Computed values

1. Cu16NiFe7Sn8Se32 (Cm, no. 8): DFT-r2SCAN (remark: the magnetic order is undecided) largest atomic moment 3.28 μB, magnetisation 0.02 T
2. Sr16BiCo7Nb8O48 (P-1, no. 2): r2SCAN+U largest atomic moment 3.02 μB, magnetisation 0.02 T, lead of parallel spins over the best other order -8 meV per magnetic atom
3. Ba6Mn5O16 (Cmce, no. 64): r2SCAN+U largest atomic moment 2.54 μB, magnetisation 0.00 T, lead of parallel spins over the best other order -46 meV per magnetic atom
4. Ba3La8EuF32 (P1, no. 1): PBE0 (remark: the magnetic order is undecided) largest atomic moment 6.82 μB, magnetisation 0.13 T
5. MnIr2 (Cmcm): DFT-r2SCAN largest atomic moment 3.35 μB, magnetisation 0.00 T, size of the spin polarisation at Fermi level 0.00 %, lead of parallel spins over the best other order -144 meV per magnetic atom
6. V5Se8 (C2/m): r2SCAN+rVV10 largest atomic moment 1.86 μB, magnetisation 0.41 T, size of the spin polarisation at Fermi level 100 %, lead of parallel spins over the best other order 12 meV per magnetic atom
7. fcc scandium: r2SCAN+rVV10 largest atomic moment 0.63 μB, magnetisation 0.42 T, size of the spin polarisation at Fermi level 41 %, lead of parallel spins over the best other order 7.2 meV per magnetic atom
8. AgGaCr4S8 (F-43m): DFT-r2SCAN largest atomic moment 2.74 μB, magnetisation 0.00 T, lead of parallel spins over the best other order -4 meV per magnetic atom
9. lanthanum chromium triantimonide (Pbcm, no. 57): r2SCAN+rVV10 largest atomic moment 3.17 μB, magnetisation 0.00 T, size of the spin polarisation at Fermi level 0.00 %, lead of parallel spins over the best other order -37 meV per magnetic atom [experimental value: ordered moment = 1.61 μB (single crystal, for Cr, 2 K, SQUID magnetometry), saturation moment per atom = 0.32 μB (orthorhombic Pbcm, single crystal, 2 K, magnetometry)]
10. Tm3CrO6 (R-3, no. 148): r2SCAN+U (remark: 4f moments left out; the magnetic order is undecided) largest atomic moment 2.50 μB, magnetisation 0.27 T, lead of parallel spins over the best other order 0.0 meV per magnetic atom
11. Sc3Si2 (P4/mbm): r2SCAN+rVV10 (remark: the magnetic order is undecided) largest atomic moment 0.14 μB, magnetisation 0.07 T, size of the spin polarisation at Fermi level 7 %, lead of parallel spins over the best other order 2 meV per magnetic atom
12. Rb3CrNb4(PO4)8 (P1, no. 1): DFT-HSE06 (remark: the magnetic order is undecided) largest atomic moment 3.07 μB, magnetisation 0.08 T, lead of parallel spins over the best other order 1 meV per magnetic atom